* LiMnPt2 in I4/mmm, neutral Mn vacancy, Mn-rich: r2SCAN defect formation energy 2.58 eV
* MoPo2O7 in Pmn21: r2SCAN+rVV10 E_f -1.50 eV atom⁻¹
* VFePt2 in Pmmn: r2SCAN shear modulus 102 GPa, Young's modulus (Y) 263 GPa
* ZrCuKS3 in Cmcm, #63: r2SCAN mass per unit volume 3.71 g/cm^3, energy relative to the most stable decomposition products -73 meV per atom, cohesive energy per atom 4.71 eV atom⁻¹
* (001) Pt2Ir6B8IBr2 surface in P-1, #2: the study of adsorption in HSE06+D4 (starting from r2SCAN's structures) ΔE_ads of H (HSE06-D4) -0.41 eV
* marcasite-type OsAs2: r2SCAN average volume per atom 17.1 A^3/atom [experiment: volume 16.82 Å³/atom (diffraction)]
* Be2Pd3Li2 in I4/mmm, #139: r2SCAN E_f -0.49 eV atom⁻¹
* GdNaGe30Te24Se8 in R3m, #160: r2SCAN+rVV10 (remark: the magnetic order is undecided) magnetization M 0.11 μ_B/atom
* Ga10Zn3Ge3P16 in P-43n, #218: HSE06 calculated smallest valence-to-conduction band separation at the same k-point 2.24 eV, calculated band gap in the presence of spin-orbit coupling 2.12 eV
* Ca4Sb2Te in I-42d, #122: r2SCAN+rVV10 E_f -1.44 eV atom⁻¹
* RbGeCl3 (rubidium germanium trichloride) in Pna21, #33: r2SCAN+rVV10 E_f -1.54 eV atom⁻¹
* ZnBeO2 in I-42d, (102) surface: r2SCAN surface formation energy 1.31 J m⁻²